compound; space group; case; method; theoretical smallest direct gap [eV]; observed
beta-Ge3N4; P63/m; (0001) surface, 4.6 Å film; HSE06@PBE; 1.608; -
MoSe2Te2W; Pm, #6; 2D sheet, 2 layers; DFT-HSE06; 1.626; -
CdGeP2 chalcopyrite (110) surface; -; 4.0 Å film; HSE06@PBE; 1.885; bulk CdGeP2 (I-42d): band gap = 1.8 eV (0 K)
wurtzite ZnO; P63mc; (11-20) surface, 9.9 Å film; DFT-PBE; 1.256; bulk ZnO (hexagonal, P63mc): band gap = 3.3 eV
ilmenite CdO3Sn (0001) surface; R-3, #148; 10.0 Å film; DFT-PBEsol; 1.696; bulk CdO3Sn (ilmenite, R-3): band gap = 3.07 eV
Li2MgZrO4; I-4m2; -; DFT-HSE06; 4.934; -
CdCl2; R-3m, #166; 2D sheet, 1 layer; HSE06@PBE; 5.312; bulk CdCl2 (R-3m): band gap = 6.4 eV (single crystal, near-normal-incidence reflectance)
Te; P3121, #152; -; DFT-HSE06; 0.793; band gap = 0.34 eV (crystalline Te)
GeO4Si (010) surface; P21212, #18; 9.4 Å film; DFT-PBE; 3.050; -
KI; Pm-3m; (110) surface, 12.3 Å film; PBEsol+D3; 2.910; bulk KI (B1 (NaCl-type), Fm-3m): band gap = 6.2 eV
InGaSSe; R3m; -; PBE0@PBE; 1.931; -
CdHgTe2; R3m, #160; -; LAK; 0.260; -
Ga3NO3; P63/m; (0001) surface, 7.8 Å film; HSE06@PBE; 2.068; -
MgTe; -; film, in (001) orientation,, about 12 Å thick, with Se for the outermost Te; DFT-PBEsol; 1.065; -
AlAs2In2Sb (11-20) surface; P3m1, #156; 4.4 Å film; DFT-HSE06; 2.243; -
InN2Sc; R-3m, #166; -; B3LYP; 2.801; -